First-principles data

- ordered ZnS0.5Se0.5 (P3m1, no. 156), uniaxially strained by -1.5% along [0001]: PET-OMat-S (machine-learned potential) mean atomic volume 21.7 Å3/atom
- TaNbO5 (Pmc2_1, no. 26), -1.5% isotropic strain within the (010) plane: DFT-r2SCAN mean atomic volume 16.8 Å3/atom
- SnHg3Se3Te (P4mm, no. 99): DFT (LDA) mean atomic volume 24.2 Å3/atom
- LaBiV2O8 (I-4m2): PET-MAD-S 1.6 (machine-learned potential) mean atomic volume 14.7 Å3/atom
- ordered CsSn0.5Ge0.5Br1.5Cl1.5 (Pmmm, no. 47): DFT-PBEsol mean atomic volume 33.2 Å3/atom
- Cd2Ag3In3 (P-6m2, no. 187): PET-MAD-S 1.6 (machine-learned potential) mean atomic volume 20.8 Å3/atom
- ordered In0.4Al0.6P0.6As0.4 (R3m, no. 160), +0.8% isotropic strain within the (0001) plane: GFN1-xTB (tight binding) mean atomic volume 23.6 Å3/atom
- WO3 (Pm-3m), +3% biaxial strain in the (001) plane: DFT-PBE mean atomic volume 14.8 Å3/atom; vs expt.: unstrained WO3 (P21/c): volume 13.24 Å³/atom (diffraction)
- Al2SeS (P-6m2), +1.5% biaxial strain in the (0001) plane: MACE-MPA-0+D3(BJ) (machine-learned potential) mean atomic volume 23.3 Å3/atom
- MnPdTe2 (P-3m1), -1% uniaxial strain along [0001]: SevenNet-0 (machine-learned potential) mean atomic volume 22.8 Å3/atom
- KYCo2O6 (P4/mmm): DFT-PBEsol mean atomic volume 10.4 Å3/atom
- chromium dioxide (Pnma, no. 62), ferromagnetic (010) sheets with alternating magnetization: DFT-PBE mean atomic volume 10.5 Å3/atom; vs expt.: CrO2 (P42/mnm): volume 9.50 Å³/atom (diffraction)
- Si3Ge2Sn (P3m1, no. 156), +3.6% isotropic strain within the (0001) plane: DFT-PBE mean atomic volume 25.4 Å3/atom
- ordered Hf0.5Zr0.25Ti0.25O2 (P2/m, no. 10), uniaxially strained by +0.5% along [001]: SevenNet-0+D3(BJ) (machine-learned potential) mean atomic volume 12.2 Å3/atom
- Gd2ScNbO7 (Imma, no. 74): PBE+U mean atomic volume 13.3 Å3/atom
- Pb7C3Ge4 (R3m, no. 160): vdW-DF-C09 mean atomic volume 26.5 Å3/atom
- Co3PdSi4 (R3, no. 146): PET-OMat-S (machine-learned potential) mean atomic volume 11.7 Å3/atom
- B20 CoSi (P213), +0.8% biaxial strain in the (111) plane: PET-OMat-S+D3(BJ) (machine-learned potential) mean atomic volume 10.6 Å3/atom
- ordered W0.5Mo0.5S0.75Se1.25 (P3m1, no. 156), +0.8% isotropic strain within the (0001) plane: PET-OMAD-S+D3(BJ) (machine-learned potential) mean atomic volume 18.0 Å3/atom
- HfTaTiVSi8 (Cm, no. 8), uniaxially strained by +2% along [010]: DFT-PBEsol mean atomic volume 14.4 Å3/atom
- OsPb (P2_13, no. 198): PET-MAD-S 1.6 (machine-learned potential) mean atomic volume 18.9 Å3/atom
- wurtzite gallium arsenide: rVV10 mean atomic volume 23.8 Å3/atom; vs expt.: GaAs (F-43m): volume 22.59 Å³/atom (diffraction)
- B33 ZrNi, at 5 gigapascals: DFT-PBEsol mean atomic volume 15.7 Å3/atom; vs expt.: ZrNi (Cmcm) at ambient pressure: volume 16.65 Å³/atom (diffraction)
- Hf5Zr2N7 (C2/m), at 3 GPa: PET-OMAD-S (machine-learned potential) mean atomic volume 11.4 Å3/atom
- silver: DFT-r2SCAN mean atomic volume 17.3 Å3/atom; vs expt.: volume 17.05 Å³/atom (293 K, diffraction)
- ZrHfGeN (R3m), -1.5% uniaxial strain along [0001]: DFT-PBEsol mean atomic volume 15.3 Å3/atom
- In3SbP2 (I-4m2, no. 119): LDA+SOC mean atomic volume 27.5 Å3/atom
- galena (lead(II) sulfide) (Fm-3m, no. 225): DFT (LDA) mean atomic volume 25.0 Å3/atom; vs expt.: volume 26.15 Å³/atom (diffraction)
- GaAlNP (R3m): DFT-r2SCAN mean atomic volume 15.5 Å3/atom
- rock-salt zinc sulphide (Fm-3m, no. 225): DFT-PBEsol mean atomic volume 15.8 Å3/atom; vs expt.: ZnS (4-layer polytype, P63mc): volume 19.81 Å³/atom (diffraction)
- MnBi2Te4 (R-3m, no. 166): PBE+D3(BJ) mean atomic volume 30.5 Å3/atom; vs expt.: volume 31.69 Å³/atom (diffraction)
- TiTaRu2 (P4/mmm, no. 123), uniaxially strained by +0.5% along [001]: DFT-PBEsol mean atomic volume 14.8 Å3/atom